Simulation summary

[DFT-r2SCAN] InBiSe2 (space group R3m): volume = 30.3 Å³/atom
[DFT-PBEsol] HgZn4S2Te3 (space group #8): volume = 25.2 Å³/atom
[TM] NaLiScSbS4 (space group P2/m): volume = 19.8 Å³/atom
[DFT-PBEsol] V4In2CN (space group #164): volume = 12.9 Å³/atom
[DFT-HSE06] Ra2ScSbO6 (space group Fm-3m): volume = 14.3 Å³/atom
[DFT-r2SCAN] NaAuC2 (space group #123): volume = 18.2 Å³/atom
[MACE-MPA-0 (machine-learned potential)] AgCu2 (space group #151): volume = 14.1 Å³/atom
[DFT-r2SCAN] KTlCl2 (space group #160): volume = 32.1 Å³/atom
[DFT-r2SCAN] Rb6Na2Au4Bi3Sb (space group #8): volume = 36.2 Å³/atom
[DFT-r2SCAN] NiPdGe2 (space group #31): volume = 14.8 Å³/atom
[SevenNet-l3i5 (machine-learned potential)] Zr2Pd2AlSb (space group #122): volume = 21.0 Å³/atom
[rVV10] LuScS2Br2 (space group #25): volume = 26.8 Å³/atom
[PET-OMat-S (machine-learned potential)] Mg2Ni10AsP3 (space group #5): volume = 12.7 Å³/atom
[DFT-r2SCAN] Cu2SiSe3 (space group #8): volume = 20.7 Å³/atom
[DFT-r2SCAN] Ca6Zn5Sn (space group #71): volume = 25.1 Å³/atom
[rVV10] InSeS (space group #8): volume = 25.3 Å³/atom
[DFT-PBEsol] Ti3GaC (space group #12): volume = 13.9 Å³/atom
[DFT-HSE06] scandium sesquitelluride (space group #70): volume = 30.1 Å³/atom; vs expt.: volume = 29.41 Å³/atom (298 K, diffraction)
[DFT-HSE06] MgMnF4 (space group #15): volume = 11.6 Å³/atom
[rigid-ion Morse (force field)] SiGe5O12 (space group #8): volume = 14.4 Å³/atom
[rev-vdW-DF2] 3R-NbS2 (space group R3m): volume = 19.3 Å³/atom
[DFT-HSE06] ZrNH (space group #216): volume = 10.3 Å³/atom
[DFT-r2SCAN] Pd3NiSi3Ge (space group Pm): volume = 14.4 Å³/atom
[DFT-r2SCAN] InGeTe2 (space group #166): volume = 28.3 Å³/atom